Cd2ZnTe3 (space group P3m1), +1% biaxial strain in the (0001) plane by DFT-HSE06 => computed lowest direct band-gap energy E_dir 1.534 eV, strain energy Es 1.573 meV atom⁻¹, mean in-plane stress σ∥ (positive = tensile) 0.750 GPa
Cd₂Pb₄S₃SeTe₂ (space group Cm) by DFT-HSE06 => computed E_gap 0.90 eV
alpha-germanium(II) telluride (space group R3m), shear strain of +2.25% between the [0001] and [11̄00] directions by PET-OMAD-S (machine-learned potential) => strain energy Es 1.788 meV atom⁻¹, σ_shear 0.927 GPa
Ti2VBi (space group P4/mmm) by LAK => mean density of states in a window of roughly ±0.2 eV centred on EF 0.961 states/eV per atom, average band velocity magnitude at EF 2.818 10⁵ m/s
PdPtTi₆ (space group Pm3̄), under biaxial strain of +0.75% in the (110) plane by EAM (force field) => cell volume per atom 17.4 Å^3/atom
CoCuPt (space group P4/nmm) by EAM (force field) => elastic stiffness coefficient c44 85.52 GPa, νH 0.365, longitudinal sound speed in the polycrystalline material 4.114 km s⁻¹, vt (polycrystal) 1.899 km s⁻¹, Debye temperature ΘD from the average sound velocity 276.4 K
Ga₂SSeTe₂Zn (space group P1), under biaxial strain of +1.6% in the (100) plane by r2SCAN+rVV10 => computed E_gap 1.23 eV
ZrTi3S7Se (space group P3m1) by r2SCAN+rVV10 => mean density of states in a window of roughly ±0.4 eV centred on EF 0.220 states/eV per atom
C₂Ge₂TiV₃ (space group P3m1) by r2SCAN+SOC => cell volume per atom 12.1 Å^3/atom
NbO₆SbSr (space group P312) by DFT-r2SCAN => mean κ_lat (T = 300 K) 5.121 W/mK, κL perpendicular to c at 300 K 5.946 W/mK, lattice thermal conductivity parallel to c (300 K) 3.471 W/mK, mean κ_lat of the monoisotopic crystal at T = 300 K 5.131 W/mK
AgCo₄Nb (space group F4̄3m) by DFT (LDA) => computed E_gap 0.00 eV
ruthenium oxide (RuO₂) (space group P4₂/mnm) by DFT-PBEsol => phonon resistivity ρph perpendicular to c at T = 300 K 38.70 μΩ·cm, phonon-induced electrical resistivity in the c direction at 300 K 40.36 μΩ·cm, electron-phonon mass enhancement parameter λ 0.904, electron mean free path at 300 K 4.350 nm [experimental value: resistivity = 50 μΩ cm (approximate value), resistivity = 36 μΩ cm (along c, 295 K, AC four-probe)]
NbSe₄Ti (space group P2/m), under biaxial strain of +1% in the (001) plane by vdW-DF3-opt2 => cell volume per atom 21.8 Å^3/atom
blue gold (AuIn₂), +1.6% [111] uniaxial strain, lateral dimensions fixed by PBEsol+SOC => lowest zone-center optical phonon frequency (negative if imaginary) 114.1 1/cm
CrMo₃Ru₂ (space group R3̄m), (112̄0) in-plane biaxial strain of +2.4%, no out-of-plane cell relaxation by DFT-PBEsol => lowest zone-center optical phonon frequency (negative if imaginary) 71.90 1/cm
AlIn3Se8 (space group Cm) by HSE06+D3(BJ) => computed lowest direct band-gap energy E_dir 1.095 eV
Al₃CuFe₂ (space group P4/mmm), uniaxially strained by +0.75% along [110] by DFT-r2SCAN (remark: doubtful: the cells may be in different spin or electronic states, so their differences needn't come from the stated change) => mean density of states in a window of roughly ±0.2 eV centred on EF 0.627 states/eV per atom, spin polarisation of the electronic states near the Fermi level -59.04 %, max. atomic spin moment ms 2.033 μB, strain energy Es 5.377 meV atom⁻¹, uniaxial stress (+ tensile, − compressive) -7.461 GPa
MgTiAuPd (space group F-43m) by PET-MAD-S 1.6 (machine-learned potential) => G_Hill 33.76 GPa, VRH Young's modulus 91.32 GPa, elastic stiffness coefficient c11 122.8 GPa, elastic stiffness coefficient c12 93.50 GPa, elastic stiffness coefficient c44 58.34 GPa, νH 0.353
BSi₂Ti₆ (space group P6̄2m) by DFT-r2SCAN => phonon resistivity ρph perpendicular to c at T = 300 K 63.76 μΩ·cm, phonon-induced electrical resistivity in the c direction at 300 K 12.73 μΩ·cm, electron-phonon mass enhancement parameter λ 0.201, electron mean free path at 300 K 6.670 nm
Cl₆MgSbTl (space group P312) by DFT-PBEsol => formation energy from the elements -1.27 eV atom⁻¹
IrMnRu₂V₂ (space group I4/mmm) by DFT-r2SCAN (remark: not the ground state) => bulk elastic modulus 230 GPa
AuNZr₃ (space group Pm3̄m) by DFT-r2SCAN => formation energy from the elements -1.08 eV atom⁻¹
AuBa₂P (space group Fm3̄m) by DFT-r2SCAN => computed E_gap 0.90 eV
BiNbTiV (space group I4/mmm), under biaxial strain of -0.5% in the (100) plane by PET-OMAD-S (machine-learned potential) (remark: without LO-TO splitting) => ω_max(Γ) 240 1/cm